First-principles data

FeIr$_2$Ni (space group I$\bar{4}$m2) by SevenNet-l3i5 (machine-learned potential) -> bulk modulus 305 GPa
La2FeAlC (space group P4/mmm) by HSE06 (remark: doubtful) -> bulk modulus 71 GPa
ZrO2 (space group Pbcn) by PBEsol -> bulk modulus 113 GPa [experiment: ZrO2 (P21/c): bulk modulus 187 GPa (single crystal, average of single-crystal elastic constants from Brillouin scattering)]
LaAuAs (space group P6$_3$/mmc) by PBEsol -> bulk modulus 93 GPa